When ScKO<sub>2</sub> (R-3m) is calculated with PET-MAD-S 1.6 (machine-learned potential), the average volume per atom is 13.7 Å^3/atom.
We ran PBEsol on layered NbLiO<sub>2</sub> ((0001) biaxial strain, ε = +1.5%) and found that its average volume per atom is 9.6 Å^3/atom. Measurements on unstrained NbLiO2 (P63/mmc) find a volume of 9.66 Å³/atom (diffraction).
We ran PBEsol on ordered Zr<sub>0.5</sub>Ti<sub>0.5</sub>C (P4/mmm) (superlattice period 1 + 1) and found that its average volume per atom is 11.4 Å^3/atom.
We ran PBEsol on face-centered cubic Ir (at a pressure of 7.5 GPa) and found that its average volume per atom is 13.8 Å^3/atom. Measurements on Ir (Fm-3m) at ambient pressure find a volume of 14.15 Å³/atom (diffraction).